Calculated properties

formula, space group, method, remark, result, experiment
TiMo3CN3, No. 221, rMS-RPBEl, -, average volume per atom 10.1 Å³ per atom, -
Sr3Mn2O8, No. 166, DFT (r2SCAN), -, ΔH_f -2.55 eV per atom, -
TiTa4NbC6, P3m1, DFT-PBEsol, -, minimum optical phonon frequency ω_min at the Γ point (imaginary modes negative) 82.90 1/cm; phonon-induced electrical resistivity parallel to the basal plane at room temperature 18.27 μΩ cm; phonon resistivity ρ_ph parallel to c at room temperature 19.48 μΩ cm; e-ph coupling constant 0.672; electron mean free path at room temperature 4.775 nm, -
Cs2AgBiCl6 double perovskite, Fm-3m, WC, without LO-TO splitting, highest phonon wavenumber at q = 0 (without LO–TO splitting) 273 1/cm, "highest zone-centre phonon = 280 cm⁻¹ (single crystal, Raman spectroscopy at 532 nm)"
V2CN, No. 187, PET-OMat-S (machine-learned potential), -, minimum optical phonon frequency ω_min at the Γ point (imaginary modes negative) 276.6 1/cm, -
SrZnGaGe2, No. 119, hybrid DFT (HSE06), -, C33 81.04 GPa; C44 34.52 GPa; Hill-averaged Poisson ratio 0.318, -
HfSi3C4, No. 115, DFT (r2SCAN), doubtful, static relative permittivity 12.9, -
ZrTaIr2, No. 6, r2SCAN+SOC, -, ΔH_f -0.79 eV per atom, -
Be5Pd, No. 216, hybrid DFT (HSE06), -, average DOS within approximately ±0.2 eV of the Fermi level 0.115 states/eV per atom, -
SbSBr, P3m1, RPA@r2SCAN, -, ΔH_f -0.48 eV per atom, -
CaSc2Au3, No. 123, DFT (r2SCAN), -, phonon-induced electrical resistivity parallel to the basal plane at room temperature 18.29 μΩ cm; phonon resistivity ρ_ph parallel to c at room temperature 44.91 μΩ cm; e-ph coupling constant 0.454; electron mean free path at room temperature 5.948 nm, -
TaNi2, No. 65, DFT (r2SCAN), -, D_calc 12.87 g/cc; nearest-neighbor distance averaged over all atoms 2.575 Å; average nearest-neighbor distance around Ni (CN = 12) 2.622 Å, -